According to SevenNet-0 (machine-learned potential), monoclinic TaNb4TiC3 in Cm has an atomic volume of 14 Å^3/atom.

In the lab, KNi2S2 (I4/mmm) shows a volume of 18.44 Å³/atom (diffraction). At the vdW-DF-cx level, tetragonal KNi2S2 in I4/mmm shows an atomic volume of 17 Å^3/atom.

According to r2SCAN meta-GGA, orthorhombic TiNbW2Al12 in Pmmm (+0.5% uniaxial strain along [100]) has an atomic volume of 15 Å^3/atom.

According to r2SCAN meta-GGA, trigonal Zn3Sb2 in P-3m1 has an atomic volume of 22 Å^3/atom.